DFT results

Compound & Symmetry & measured & Functional & Calculated bandgap energy [eV] \\
\hline
CsKGe$_{2}$I$_{6}$ & #146 & - & HSE06 & 1.49 \\
Y$_{2}$Pt$_{3}$Si & #64 & - & r2SCAN & 0.00 \\
U$_{2}$Pd$_{2}$In & #127 & band gap = 0 eV (a metal, no gap) & r2SCAN & 0.00 \\
SbSCl (antimony sulfochloride) & #62 & - & HSE06 & 2.32 \\
Ti$_{5}$SiAs$_{2}$ & #38 & - & r2SCAN & 0.00 \\
Cs$_{3}$(N$_{3}$)Se & #113 & - & HSE06 & 2.50 \\
Li$_{2}$MnS$_{2}$ & #24 & - & HSE06 & 3.91 \\
AsO$_{2}$ (arsenic dioxide) & #15 & - & r²SCANh & 3.50 \\
GaSbO4 & I41md & - & r²SCANh & 2.79 \\
La$_{2}$CdS$_{2}$I$_{4}$ & #166 & - & HSE06 & 2.93 \\
BaAuSeF & #67 & - & HSE06 & 2.36 \\
wurtzite-derived Zn$_{2}$PN$_{3}$ & - & band gap = 3.7 eV (powder, diffuse reflectance) & DD-RSH-CAM with spin-orbit coupling & 4.80 \\
Mn$_{2}$FeF$_{6}$ & #136 & - & PBE+U & 2.80 \\
LuFeNi$_{2}$B$_{2}$ & #65 & - & r2SCAN & 0.00 \\
K2PtS & Cmcm & - & r2SCAN & 0.07 \\
LiCoO2 & C2 & - & HSE06 & 1.68 \\